Simulation summary

hybrid DFT (HSE06) run on Lu2HfS5 [C2/m] finished: calculated smallest direct gap = 2.65 eV, calculated band-gap energy (incl. SOC) = 2.26 eV
hybrid DFT (HSE06) run on Cs₂Ge₂Se₅ [P-43m, No. 215] finished: calculated smallest direct gap = 2.87 eV
hybrid DFT (HSE06) run on CaTb₂Al₂GeTe₈ [P2₁/m, No. 11] (remark: 4f levels left out) finished: calculated smallest direct gap = 1.87 eV, calculated band-gap energy (incl. SOC) = 1.62 eV
hybrid DFT (HSE06) run on CuSc₅O₈ [C2, No. 5] finished: calculated smallest direct gap = 3.96 eV, crystal density = 4.23 g/cm³, energy above the lowest-energy combination of other phases = 87 meV atom⁻¹
hybrid DFT (HSE06) run on Na₄MoO₅ [P-1, No. 2] finished: calculated smallest direct gap = 4.41 eV
HSEsol run on Ba3In2As4 [Pnnm] finished: calculated smallest direct gap = 0.70 eV, crystal density = 5.48 g/cm³, energy above the lowest-energy combination of other phases = -20 meV atom⁻¹
hybrid DFT (HSE06) run on CuAuGa₂O₄ [P-6m2, No. 187] finished: calculated smallest direct gap = 2.90 eV, calculated band-gap energy (incl. SOC) = 1.38 eV
hybrid DFT (HSE06) run on barium aluminum niobate [R-3m, No. 166] finished: calculated smallest direct gap = 4.22 eV, calculated band-gap energy (incl. SOC) = 4.22 eV
r2SCAN+U run on Sr5Cu2O8 [I4/mmm] finished: calculated smallest direct gap = 0.74 eV
hybrid DFT (HSE06) run on BiHfTaO₆ [Pna2₁, No. 33] finished: calculated smallest direct gap = 4.99 eV
hybrid DFT (HSE06) run on K₂Cu₂HfTe₄ [C2/m, No. 12] finished: calculated smallest direct gap = 0.11 eV
hybrid DFT (HSE06) run on perrhenic anhydride [P2₁2₁2₁, No. 19] finished: calculated smallest direct gap = 4.27 eV
hybrid DFT (HSE06) run on β-GaS [P63/mmc] finished: calculated smallest direct gap = 2.56 eV; vs expt.: smallest direct gap = 2.92 eV (modulated reflectance at room temperature)
hybrid DFT (HSE06) run on La₂WO₆ [I4₁/acd, No. 142] finished: calculated smallest direct gap = 4.92 eV, calculated band-gap energy (incl. SOC) = 4.77 eV, crystal density = 6.85 g/cm³, energy above the lowest-energy combination of other phases = 25 meV atom⁻¹
hybrid DFT (HSE06) run on Na2ZrCl6 [P42/mnm] finished: calculated smallest direct gap = 4.61 eV
hybrid DFT (HSE06) run on Si₂OCl₆ [P2₁/c, No. 14] finished: calculated smallest direct gap = 7.19 eV
HSEsol run on CrVO4-type InPO4 [Cmcm] finished: calculated smallest direct gap = 4.89 eV, crystal density = 4.87 g/cm³, energy above the lowest-energy combination of other phases = -55 meV atom⁻¹; vs expt.: density = 4.9 g/cm³ (orthorhombic, 298 K)
HSE06+D3 run on BaGeN₂ [I-42d, No. 122] finished: calculated smallest direct gap = 4.00 eV, calculated band-gap energy (incl. SOC) = 3.71 eV, crystal density = 6.53 g/cm³, energy above the lowest-energy combination of other phases = 42 meV atom⁻¹
hybrid DFT (HSE06) run on MgInSnAs₃ [Imm2, No. 44] finished: calculated smallest direct gap = 0.50 eV, calculated band-gap energy (incl. SOC) = 0.43 eV
HSE06+D3 run on Ca5TeSe3S [R3m] finished: calculated smallest direct gap = 2.97 eV, calculated band-gap energy (incl. SOC) = 1.73 eV, crystal density = 3.92 g/cm³, energy above the lowest-energy combination of other phases = 20 meV atom⁻¹
hybrid DFT (HSE06) run on Zn₂BeS₃ [Cmc2₁, No. 36] finished: calculated smallest direct gap = 4.07 eV
hybrid DFT (HSE06) run on Zn₂Ga₂S₅ [C2, No. 5] finished: calculated smallest direct gap = 3.34 eV, calculated band-gap energy (incl. SOC) = 3.33 eV
hybrid DFT (HSE06) run on BiZnReO₆ [P2₁2₁2, No. 18] finished: calculated smallest direct gap = 3.23 eV
HSEsol run on orthorhombic lanthanum indium oxide [Pnma, No. 62] finished: calculated smallest direct gap = 4.43 eV, calculated band-gap energy (incl. SOC) = 4.43 eV, crystal density = 7.34 g/cm³, energy above the lowest-energy combination of other phases = -30 meV atom⁻¹
HSE06+D3 run on CaSnS₂ [P2₁/m, No. 11] finished: calculated smallest direct gap = 2.45 eV, crystal density = 4.07 g/cm³
hybrid DFT (HSE06) run on low quartz (silicon(IV) oxide) finished: calculated smallest direct gap = 8.08 eV; vs expt.: SiO2 (P42/mnm): optical gap = 8.75 eV (single crystal, 290 K, optical absorption threshold)
hybrid DFT (HSE06) run on HfTi3O8 [C222] finished: calculated smallest direct gap = 3.80 eV
hybrid DFT (HSE06) run on SnTeO₄F₂ [P2₁/c, No. 14] finished: calculated smallest direct gap = 2.66 eV, calculated band-gap energy (incl. SOC) = 2.67 eV
HSE06+D3 run on Au₃IrSb₄P₈F₄₈ [P-1, No. 2] finished: calculated smallest direct gap = 2.55 eV, crystal density = 3.90 g/cm³
r2SCAN+rVV10 run on BaLa₂CdSe₅ [I4/mcm, No. 140] finished: calculated smallest direct gap = 1.05 eV
hybrid DFT (HSE06) run on MgScInSe4 [Imma] finished: calculated smallest direct gap = 1.65 eV
hybrid DFT (HSE06) run on CsPt₂Se₃ [R-3m, No. 166] finished: calculated smallest direct gap = 1.76 eV, calculated band-gap energy (incl. SOC) = 1.59 eV